Simulation summary

With PET-OMAD-S (machine-learned potential), we obtain for ReGa2 (P63/mmc) a cell volume per atom of 15.9 A^3/atom.
Calculations on rhombohedral NaTiS2 (R-3m) with PBE yield a density of states within about 0.2 eV of the Fermi energy of 0.605 states/eV per atom and a mean Fermi velocity ⟨v_F⟩ of 3.157 10⁵ m/s.
With LDA, we obtain for hexagonal Ru7Ir3 (P-6m2) a cell volume per atom of 13.4 A^3/atom.
Calculations on TaNb5N6 (Pmm2) (-2% uniaxial strain along [100]) with PBE yield a cell volume per atom of 10.8 A^3/atom.
With PET-OMat-S (machine-learned potential), we obtain for L12 Cu3Ag ((001)-plane biaxial strain: -2%) a lowest Γ-point phonon frequency excluding acoustic modes (imaginary reported as negative) of 112.3 cm^-1.
With PBEsol, we obtain for monoclinic ScInAlN3 (Cm) ((001)-plane biaxial strain: -2.4%) a longest N–X distance (X = first-shell neighbor) of 2.407 angstrom and a strain perpendicular to the (001) plane of 2.496 %.
Experimentally, Ge (Fd-3m) has a volume of 22.63 Å³/atom (298 K, diffraction). With PET-OMAD-S (machine-learned potential), we obtain for diamond-cubic Ge a cell volume per atom of 22.8 A^3/atom.
With PBE, we obtain for GaAl3O6 (R32) a ΔE vs. R3 order of 7.612 meV/atom.
With r²SCAN, we obtain for SiGe3 (P-4m2) (+3.6% biaxial strain in the (001) plane) a calculated band gap of 0.17 eV.
Calculations on tetragonal VNbC2 (P4/mmm) with PBE yield a density of 6.789 g cm⁻³, an average distance from each atom to its closest neighbor of 2.167 angstrom, an a-axis length of 3.078 angstrom, a c-axis length of 4.334 angstrom and a mean bond length between the V site and its 6 nearest neighbours of 2.173 angstrom.
Calculations on trigonal MoTiC2 (P-3m1) with PBE yield a density of states within about 0.2 eV of the Fermi energy of 0.494 states/eV per atom and a mean Fermi velocity ⟨v_F⟩ of 3.107 10⁵ m/s.
Calculations on tetragonal Li2CdSiSe4 (I-4) with MACE-MPA-0 (machine-learned potential) yield a formation energy from the elements of -0.84 eV atom⁻¹.
With r²SCAN+rVV10, we obtain for orthorhombic MnFe2Co4Ni5 (Pmmm) (+2.4% uniaxial strain parallel to [001]) a magnetic moment per atom of 1.61 μ_B/atom.
Calculations on monoclinic IrNi7Ge2Si6 (Pm) with PET-OMat-S (machine-learned potential) yield a cell volume per atom of 12.8 A^3/atom.
With PBE, we obtain for a sheet of CdBr2 (on the lattice of CdCl2) an ionization energy of 7.05 eV.
Calculations on rhombohedral MoSTe (R3m) ((0001)-plane biaxial strain: +2.4%) with PBE+D3(BJ) yield a strain perpendicular to the (0001) plane of -1.421 %.
As measured, KSrCO3F (P-6m2) has a volume of 16.07 Å³/atom (293 K, diffraction). With PBE, we obtain for KSrCO3F (P-6m2) a cell volume per atom of 16.7 A^3/atom.
Calculations on orthorhombic BAl3As4 (Amm2) (Pm-ordered) with HSE06@PBE yield a calculated band gap of 1.16 eV.
Calculations on hexagonal YMn6Sn6 (P6/mmm) (+2.4% uniaxial strain parallel to [0001]) with PBE yield a cell volume per atom of 18.1 A^3/atom.
Calculations on trigonal Al3NPAs (P3m1) with HSE06 yield a calculated band gap of 0.00 eV.
With SCAN, we obtain for WMo3 (P2/m) a density of states within about 0.2 eV of the Fermi energy of 0.507 states/eV per atom and a mean Fermi velocity ⟨v_F⟩ of 7.774 10⁵ m/s.
Calculations on In7P5As2 (R3m) (+0.5% biaxial strain in the (0001) plane) with PBE+D3(BJ) yield a cell volume per atom of 26.8 A^3/atom.
Calculations on tetragonal PtPdAu6 (P4/mmm) ((001)-plane biaxial strain: +2.4%, cell clamped out of plane) with MACE-MPA-0 (machine-learned potential) yield a strain energy of 17.64 meV/atom and a mean in-plane normal stress in the tension-positive convention of 6.313 GPa.
With PW91, we obtain for monoclinic PbCd3Se2Te2 (Cm) a hole effective mass m_h* harmonically averaged over directions of 0.522 m₀.